{"formula": "MoCrBr6", "sg": "Fdd2", "xc": "r²SCAN+rVV10", "mass per unit volume [g/cm³]": 4.44, "E_hull (compound itself excluded from the hull) [meV atom⁻¹]": 45, "E_coh [eV per atom]": 3.21}
{"formula": "CaLaFeO4", "sg": "I4mm", "xc": "r²SCAN+U", "mass per unit volume [g/cm³]": 5.43, "E_hull (compound itself excluded from the hull) [meV atom⁻¹]": 61}
{"formula": "InLi3Cl6", "sg": "P1", "xc": "r²SCAN+rVV10", "ΔE_f [eV per atom]": -1.83}
{"formula": "KYS2", "sg": "R-3m", "xc": "HSEsol", "magnetization M [μB/atom]": 0.00}
{"formula": "Ag2TeO4", "sg": "Cmmm", "xc": "HSE06", "theoretical band gap [eV]": 0.94}
{"formula": "YbTiGe", "sg": "P4/nmm", "xc": "r2SCAN", "magnetization M [μB/atom]": 0.43}
{"formula": "RuNiTi2Sb2", "sg": "I-42d", "xc": "PBE", "magnetization M [μB/atom]": 0.00}
{"formula": "Mg2CaN2", "sg": "P-3m1", "xc": "HSE06, on the structure from r²SCAN", "high-frequency dielectric constant (HSE06)": 4.93}
{"formula": "O3-TiNaO2", "xc": "HSE06", "theoretical minimum direct energy gap [eV]": 2.13, "mass per unit volume [g/cm³]": 3.90}
{"formula": "GaSc", "sg": "Pm-3m", "xc": "the RPA on formation and cohesion (on PBEsol's orbitals)", "random-phase-approximation (RPA) formation energy [eV per atom]": -0.60, "cohesive energy in the random-phase approximation [eV per atom]": 3.73}
{"formula": "PdSe2Br6", "sg": "P-1", "xc": "optB86b-vdW", "ΔE_f [eV per atom]": -0.19}
{"formula": "SrB2S4", "sg": "R-3", "xc": "r2SCAN", "cell volume per atom [Å^3/atom]": 22.6, "observed": "volume = 21.93 Å³/atom (diffraction)"}